formula & symmetry & case & method & result & measured \\
\hline
Ta2V & P4/mmm & - & HSE06 & calculated band gap 0.00 eV & - \\
Ba$_{4}$PbP & P4/mmm & - & HSEsol & density of states within about 0.4 eV of the Fermi level 0.435 states/eV per atom & - \\
WMoAsPBr2 & P3m1 & 1 + 1 superlattice & r2SCAN+D3(BJ) & volume 19.8 Å³/atom & - \\
Ca$_{3}$Zn & P4/mmm & - & r2SCAN & formation energy -0.12 eV/atom & - \\
Cd2ZnHgS4 & Pc & 2 + 2 superlattice & mBJ & calculated band gap 2.00 eV & - \\
B1 InP & - & - & MACE-MPA-0 (machine-learned potential) & shear modulus (Hill average) 36.62 GPa; Young's modulus (Hill average) 95.52 GPa; elastic constant C11 146.0 GPa; elastic constant C12 49.01 GPa; elastic constant C44 30.30 GPa; Poisson's ratio (Hill average) 0.304 & InP (F-43m): shear modulus 34.3 GPa (isotropic average of measured elastic constants), Young's modulus 86 GPa, Poisson's ratio 0.36 \\
AlGaN$_{2}$ & P-4m2 & 3:3 superlattice & PBEsol & static dielectric constant 9.4 & - \\
NiAs-type BaO & P6$_{3}$/mmc & - & LDA & volume 19.3 Å³/atom & - \\
IrGe & Pnma & - & r2SCAN & formation energy -0.35 eV/atom & formation enthalpy -66.21 kJ/mol (direct synthesis calorimetry) \\
Cu6TiIn & P21/m & 2 + 2 superlattice & HSE06 & calculated band gap 0.00 eV & - \\
W$_{4}$BC & P2/c & 1:1 superlattice & r2SCAN & mean distance from C to its 6 nearest neighbours 2.122 Å; mean distance from B to its 6 nearest neighbours 2.150 Å & - \\
SrY$_{2}$S$_{4}$ & P2/m & - & MS2 & hole mass (harmonic mean over directions) 0.889 m_e & - \\
SrCaMgH$_{6}$ & P3m1 & 1:1 superlattice & PET-OMat-S (machine-learned potential) & shear modulus (Hill average) 32.74 GPa; Young's modulus (Hill average) 79.91 GPa; highest zone-centre vibration of the computed cell 1325 cm⁻¹; Poisson's ratio (Hill average) 0.220; longitudinal speed of sound in a polycrystal 5.956 km/s; transverse speed of sound in a polycrystal 3.567 km/s & - \\
Fe$_{3}$CoPdPt & P2/m & 1:1 superlattice & PET-OMat-S (machine-learned potential) & shear modulus (Hill average) 69.29 GPa; Young's modulus (Hill average) 184.7 GPa; Poisson's ratio (Hill average) 0.333; longitudinal speed of sound in a polycrystal 4.990 km/s; transverse speed of sound in a polycrystal 2.496 km/s; elastic Debye temperature 353.3 K & - \\
CsTlNiSe$_{2}$ & Imm2 & - & r2SCAN+rVV10 & volume 28.2 Å³/atom & - \\
Ir2Rh4Al3Ga3 & Pmmm & 1 + 1 superlattice & r2SCAN & calculated band gap 0.00 eV & - \\